DFT results

* FeCoPtNi (space group Pmm2, #25): DFT (r2SCAN) DOS within ~0.2 eV of EF 0.817 states/eV per atom, mean carrier speed at the Fermi energy 3.203 10⁵ m/s, spin polarization near the Fermi level -63.95 %, maximum spin magnetic moment on a single atom 3.031 μB
* Hf3ZrO8 (space group P-4m2, #115): DFT (PBEsol) (remark: doubtful) mh* (harmonic average over directions) 1.193 mₑ
* CdSn5O6 (space group Pmm2, #25), -4.5% biaxial strain in (001), no Poisson relaxation: PBE+D3(BJ) DOS within ~0.4 eV of EF 0.132 states/eV per atom, strain energy 41.88 meV per atom, average in-plane stress (σxx + σyy)/2 (tensile > 0) -9.822 GPa
* Nb2O5 (space group P2/m): DFT (PBE) V/N 14.2 Å^3/atom; vs measured: Nb2O5 (C2/c): volume 11.91 Å³/atom (diffraction)
* β-tridymite SiO2, -0.8% (10-10) biaxial strain: DFT (r2SCAN) (remark: doubtful) mh* (harmonic average over directions) 1.783 mₑ, strain energy 1.820 meV per atom
* LaBi2TiO6 (space group R3, #146): DFT (PBE) V/N 15.2 Å^3/atom
* BaAl4 (space group I4/mmm): DFT (PBE) V/N 23.6 Å^3/atom
* Ca6Cr5O15 (space group P1): DFT (r2SCAN) net spin moment 0.08 μB/atom
* Mg2CdZn3Se6 (space group P3m1, #156), -0.5% (11-20) biaxial strain: DFT (PBEsol) electron band mass 0.12 mₑ
* LaYSc2O6 (space group P-3m1), +1.8% shear strain between [11-20] and [0001]: MACE-MPA-0+D3(BJ) (machine-learned potential) strain energy 1.152 meV per atom, σ_shear 1.438 GPa
* BaSrHfSnO6 (space group P4/n, #85): SevenNet-l3i5 (machine-learned potential) enthalpy of formation -2.80 eV/atom
* Fe2CoPd2Ni3 (space group C2/m, #12): EAM (force field) bulk modulus B 150 GPa
* InTe, nanosheet: DFT (PBE) mean 2D Young's modulus 38.35 N/m
* ScZnInO4 (space group R3m, #160), under uniaxial strain of -2.4% in the [11-20] direction, other dimensions fixed: SevenNet-l3i5+D3(BJ) (machine-learned potential) lowest ω_opt(Γ) (< 0 if imaginary) 74.67 cm^-1
* CoFe2O4 (space group Fd-3m, #227): LAK (remark: doubtful: the cell isn't fully relaxed) DOS within ~0.4 eV of EF 0.785 states/eV per atom, spin polarization near the Fermi level -99.95 %, maximum spin magnetic moment on a single atom 4.104 μB
* La2O3 (space group P6/mmm, #191): GW (G0W0 from PBE) theoretical band gap 2.57 eV; vs measured: La2O3 (P-3m1): band gap 5.5 eV